Simulation summary

PtSeTe in P3m1, at 2 GPa
functional: r2SCAN+rVV10
V/N: 22 A^3/atom

SrCaCu2Sb2 in P-3m1, +1% uniaxial strain along [0001]
functional: PET-OMat-S (machine-learned potential)
V/N: 25 A^3/atom

HfO6PbTi2 in P4/mmm
functional: PBE
V/N: 12 A^3/atom

GeSiV6 in Pm-3, uniaxial [001] strain of +0.5%
functional: PBE
V/N: 13 A^3/atom

GeN8Si2SnZn4 in P1, uniaxial [100] strain of -1%
functional: SevenNet-l3i5+D3(BJ) (machine-learned potential)
V/N: 11 A^3/atom

14H-CSi in P3m1
functional: Tersoff (force field)
V/N: 10 A^3/atom
experimental value: volume 10.35 Å³/atom (diffraction)

Hf3N8Ti5 in Pmmm
functional: SevenNet-l3i5 (machine-learned potential)
V/N: 11 A^3/atom

SiSn2 in Imm2, P = 4 GPa
functional: PBEsol
V/N: 28 A^3/atom

F2Sn in Fm-3m
functional: MS2
V/N: 16 A^3/atom
experimental value: F2Sn (P212121): volume 18.11 Å³/atom (diffraction)

AlO4Ta in C2/c, under biaxial strain of +2.25% in the (001) plane
functional: SevenNet-0 (machine-learned potential)
V/N: 10 A^3/atom
experimental value: unstrained AlO4Ta (C2/m): volume 11.73 Å³/atom (diffraction)

In2GaAlSb4 in R3m, -1.5% uniaxial strain along [11-20]
functional: PET-MAD-S 1.6 (machine-learned potential)
V/N: 32 A^3/atom

Al3La3N2O6 in Cm, uniaxial [001] strain of +1.2%
functional: PET-OMat-S (machine-learned potential)
V/N: 15 A^3/atom